First-principles data

At the r2SCAN meta-GGA level, C4 Mo2 Ta1 W1 (P3m1) shows a length of lattice vector a of 2.940 Å, a lattice constant c of 11.35 Å, a ρ of 11.81 g cm⁻³, an avg. NN distance rNN of 2.196 Å and a closest atom–atom distance of 2.176 Å.
According to r2SCAN meta-GGA, Fe replacing In (FeIn) (next to 2 In and 10 Sr) in In3 O2 Sr7 (P2/m) (substituted fraction x = 1/6) has a length of lattice vector a of 5.168 Å, a unit-cell parameter b of 5.194 Å, a lattice constant c of 13.11 Å, an average distance from the dopant site to its 12 nearest neighbors of 3.683 Å and a change in cell volume per atom of 0.421 %.
According to DFT (PBEsol), In replacing Au (InAu) (site 4 of 4) in Ag1 Au9 Mn2 (P4/mmm) (substituted fraction x = 1/18) (remark: not the ground state) has a length of lattice vector a of 4.047 Å, a lattice constant c of 12.28 Å, an average distance from the dopant site to its 12 nearest neighbors of 2.898 Å and a change in cell volume per atom of 0.912 %.
At the r2SCAN meta-GGA level, Sb replacing Se (SbSe) (next to 4 Ag and 2 Bi) in Ag3 Bi1 Se4 (C2/m) (substituted fraction x = 1/16) shows a length of lattice vector a of 11.05 Å, a unit-cell parameter b of 8.108 Å, a lattice constant c of 4.201 Å, an average distance from the dopant site to its 6 nearest neighbors of 2.931 Å and a change in cell volume per atom of 0.937 %.
At the r2SCAN meta-GGA level, S substituting for O in FrNbOBr4 (C2) (1 in 5) (remark: doubtful) shows a length of lattice vector a of 13.46 Å.
Measurements on SiN2 (Pa-3) find a = 4.437 Å. According to HSE06 hybrid DFT, pyrite-type SiN2 has a length of lattice vector a of 4.419 Å, a ρ of 4.318 g cm⁻³, an avg. NN distance rNN of 1.598 Å and a mean Si–neighbor distance (6 nearest neighbors) of 1.886 Å.
According to r2SCAN meta-GGA, Sn replacing Te (SnTe) in Ga2 Se2 Te1 (I41md) (substituted fraction x = 1/8) has a length of lattice vector a of 7.336 Å, a lattice constant c of 10.82 Å, an average distance from the dopant site to its 2 nearest neighbors of 2.729 Å and a change in cell volume per atom of -0.190 %.
At the r2SCAN meta-GGA level, Ag5 Al7 (P2/m) shows a length of lattice vector a of 5.773 Å, a unit-cell parameter b of 3.961 Å and a lattice constant c of 9.065 Å.
At the r2SCAN meta-GGA level, Au replacing Pd (AuPd) (site 1 of 4) in Co1 Ni1 Pd1 (P3m1) (8.33% Au doping) shows a length of lattice vector a of 2.615 Å, a lattice constant c of 25.10 Å, an average distance from the dopant site to its 12 nearest neighbors of 2.656 Å and a change in cell volume per atom of 0.748 %.
At the r2SCAN+D3(BJ) level, Sb replacing S (SbS) (site 2 of 4) in Pt1 S8 Sn2 Ti1 (P-3m1) (substituted fraction x = 1/24) shows a length of lattice vector a of 3.609 Å, a lattice constant c of 22.39 Å, an average distance from the dopant site to its 3 nearest neighbors of 2.587 Å and a change in cell volume per atom of 0.207 %.
At the r2SCAN meta-GGA level, Mg1 Pb1 S2 (R-3m) shows a length of lattice vector a of 3.924 Å and a lattice constant c of 19.84 Å.
At the r2SCAN meta-GGA level, Na replacing Sr (NaSr) in Au4 Pd1 Sr1 (P-6m2) (substituted fraction x = 1/6) shows a length of lattice vector a of 5.606 Å, a lattice constant c of 4.535 Å, an average distance from the dopant site to its 18 nearest neighbors of 3.466 Å and a change in cell volume per atom of -0.644 %.
According to DFT (PBEsol), Ga1 Pd2 Sb1 Ti2 (I-42d) has a length of lattice vector a of 6.028 Å, a lattice constant c of 12.01 Å, a ρ of 7.608 g cm⁻³, an avg. NN distance rNN of 2.564 Å and a closest atom–atom distance of 2.542 Å.
At the r2SCAN meta-GGA level, NbW2Si6 (I4/mmm) shows a length of lattice vector a of 3.227 Å, a lattice constant c of 23.82 Å, a ρ of 8.420 g cm⁻³, an avg. NN distance rNN of 2.619 Å and a closest atom–atom distance of 2.603 Å.
At the r2SCAN meta-GGA level, In substituting for Zn (next to 4 Au, 4 Ir and 6 Zn) in Ir2AuZn3 (P4/mmm) (1 in 12) shows a length of lattice vector a of 3.114 Å, a lattice constant c of 8.953 Å, an average distance from the dopant site to its 14 nearest neighbors of 2.892 Å and a change in cell volume per atom of 2.269 %.
According to r2SCAN meta-GGA, Ca replacing Na (CaNa) (next to 4 F and 2 H) in F3 H1 Na4 (Pm-3m) (substituted fraction x = 1/16) has a length of lattice vector a of 4.717 Å and a change in cell volume per atom of 5.686 %.